DFT results

tetragonal Al4AsS3 in I4/mmm, +3.6% [001] uniaxial strain, lateral dimensions fixed by r2SCAN → calculated bandgap 0.0 eV
trigonal YCuTe2 in P-3m1 by B3PW91 → calculated bandgap 1.3 eV; vs expt.: band gap 0.6 eV (low-temperature trigonal, ceramic)
orthorhombic WTaAl2 in Cmmm, at the lattice parameters of TiTaAl2 by MS1 → calculated bandgap 0.0 eV
monoclinic Cd2Si2P3As in C2, at the lattice parameters of Mg2Si2P3As by mTASK → calculated bandgap 2.1 eV
K3Cu3As2 in R-3m by r2SCAN → calculated bandgap 1.4 eV
orthorhombic Cs3Br2Cl in Cmcm by DD-r2SCANH → calculated bandgap 7.5 eV
trigonal MnNi3Ga2 in P-3m1 by HSEsol → calculated bandgap 0.0 eV
trigonal In3NPAs in P3m1 by HSE06 → calculated bandgap 0.0 eV
tetragonal Ti3Fe2Pd in P4/mmm by PBEsol → calculated bandgap 0.0 eV
TiSiC2 in R3m, at 3 GPa by HSE06 → calculated bandgap 2.1 eV
trigonal ZrSnSSe3 in P3m1, external pressure of 0.5 GPa by HSE06+D3 → calculated bandgap 1.3 eV
Zr2As in I4/mmm, at 16 GPa by r2SCAN → calculated bandgap 0.0 eV
Heusler ZrNi2Ga by HSE06 → calculated bandgap 0.0 eV; vs expt.: band gap 0 eV (L2_1 Heusler, a metal, no gap)
Zn2GeSiAs4 in I-4 by TASK → calculated bandgap 1.4 eV
triclinic NO2 in P-1, external pressure of 8 GPa by optB86b-vdW → calculated bandgap 1.8 eV
trigonal KYS2 in P-3m1 by rMS-RPBEl → calculated bandgap 2.9 eV; vs expt.: KYS2 (R-3m): band gap 4.01 eV (doped, band edge in photoluminescence excitation)
monoclinic CaAsH in P2_1/m, at the lattice parameters of SrAsH by MGGAC → calculated bandgap 1.6 eV
brannerite-type MnV2O6 in C2/m by evGW0@r2SCAN → calculated bandgap 2.1 eV; vs expt.: band gap 1.31 eV (powder, diffuse reflectance)
orthorhombic GaAl2N3 in Imm2, external pressure of 5 GPa by DD-PBE0 → calculated bandgap 5.0 eV; vs expt.: GaAl2N3 (alloy, P63mc): band gap 4.87 eV (film, optical transmittance and reflectance)
orthorhombic CaSn2Se3 in Immm, +2.25% shear deformation between [001] and [010] by HSE06 (remark: doubtful: the cells may differ in a second way, such as a distortion that only some of them made, so their differences needn't come from the stated change) → calculated bandgap 0.9 eV
rhombohedral Li2LuO6I in R-3, external pressure of 8 GPa by LDA → calculated bandgap 3.1 eV
monoclinic MgZn3S2Te2 in C2, +0.8% [100] uniaxial strain by r2SCAN → calculated bandgap 2.2 eV
V3Mo in Immm by HSE06 → calculated bandgap 0.0 eV
tetragonal TaNbCu3Ag3 in P4mm by HSE06 → calculated bandgap 0.0 eV
cubic YbNi4Zn in F-43m by HSEsol → calculated bandgap 0.0 eV
beta-GaS in P63/mmc, +1% uniaxial strain along [11-20] by HSE06+D3 → calculated bandgap 2.5 eV; vs expt.: unstrained GaS (P63/mmc): band gap 2.5 eV
monoclinic PbCd2Se2S in Cm by HSE06 → calculated bandgap 2.3 eV
cubic CsKSe in F-43m by HSE06 → calculated bandgap 2.7 eV
trigonal Ti3S3Se2Te in P3m1 by rVV10 → calculated bandgap 0.0 eV
B2 VRu by r2SCAN-L → calculated bandgap 0.0 eV; vs expt.: band gap 0 eV (CsCl type, a metal, no gap)
tetragonal ZrGeO4 in I4_1md, at the lattice parameters of ZrPbO4 by M06-SX → calculated bandgap 3.1 eV
tetragonal ordered Mg0.5Zn0.5O in P-4m2, (001) biaxial strain, ε = -2% by r2SCAN → calculated bandgap 2.2 eV; vs expt.: Mg0.5Zn0.5O (alloy, P63mc): band gap 4.5 eV (film)